DFT results

* Ca5Au4Pb (P4/mmm): PBEsol (remark: doubtful) density of states within about 0.2 eV of the Fermi level 0.542 states/eV per atom
* Nb2AlN (P63/mmc, no. 194), (10-10) in-plane biaxial strain of +1.2%: HSE06 volume 13.9 Å³/atom
* Rb3IrH6 (Fm-3m, no. 225), under an applied pressure of 3 GPa: HSE06 theoretical smallest direct gap 4.824 eV, median energy of the optical transitions 9.202 eV
* Mg5Ni3O8 (R-3m, no. 166), spin-parallel state: WC theoretical band gap 1.15 eV
* Mg4PdCu2 (R-3m, no. 166): r2SCAN density 4.557 g/cm³, mean distance to the nearest neighbour 2.677 Å, lattice constant a 4.423 Å, lattice constant c 21.34 Å, mean distance from the Cu site to its 11 nearest neighbours 2.793 Å
* Ca3SrTa2O9 (P-3m1): HSEsol theoretical smallest direct gap 4.543 eV
* Sr3Zn2Sn2 (Immm, no. 71): OFR2 theoretical band gap 0.00 eV
* Sc4PSeS2 (Imma, no. 74), ordered, space group Imma, 62% unlike pairs: BLYP density of states within about 0.4 eV of the Fermi level 0.500 states/eV per atom
* UPd2Al3 (P6/mmm): MACE-MPA-0 (machine-learned potential) (remark: not the ground state) lowest optical phonon at the zone centre (negative if imaginary) 83.52 cm⁻¹
* GeSnC (I-4m2, no. 119): LDA density of states within about 0.2 eV of the Fermi level 0.290 states/eV per atom
* InAlAsSb (Pmmn): HSE06 (remark: doubtful: it includes the strain energy of another functional's geometry) energy of formation 0.01 eV/atom
* CaSbNO2 (I4/mcm, no. 140): PET-OMat-S (machine-learned potential) volume 12.6 Å³/atom
* CsHgTlCl6 (P312, no. 149): PBEsol volume 34.4 Å³/atom
* Gd3Cd7 (Cmmm, no. 65): HSE06 volume 24.4 Å³/atom
* Ta3Si (I-4, no. 82): r2SCAN volume 16.8 Å³/atom
* Pb2HgSeTe2 (I4/mmm): LDA volume 29.1 Å³/atom
* BaLaP2O8 (P-3m1, no. 164): MACE-MPA-0 (machine-learned potential) volume 17.8 Å³/atom
* Sr3FeBi2O9 (P-3m1, no. 164): PBEsol lowest optical phonon at the zone centre (negative if imaginary) -150.7 cm⁻¹
* ZrGeO4 (I-4m2, no. 119): HSE06 theoretical smallest direct gap 5.292 eV, shear modulus (Hill average) 61.53 GPa, Young's modulus (Hill average) 166.9 GPa, elastic constant C11 323.1 GPa, elastic constant C12 113.2 GPa, elastic constant C13 148.3 GPa
* C6H4F8N2O6 (P-1), at 1 GPa: LDA theoretical band gap 4.14 eV
* PbZrO3 (R-3): r2SCAN theoretical smallest direct gap 4.043 eV
* BaSrPb2Se4 (P2/m, no. 10): PBEsol volume 30.6 Å³/atom
* hexagonal La2O3, under uniaxial strain of +1% in the [11-20] direction: PBEsol volume 16.0 Å³/atom; vs measured: unstrained La2O3 (Ia-3): volume 18.62 Å³/atom (diffraction)
* CaZn2O3 (Immm, no. 71): r2SCAN theoretical smallest direct gap 2.542 eV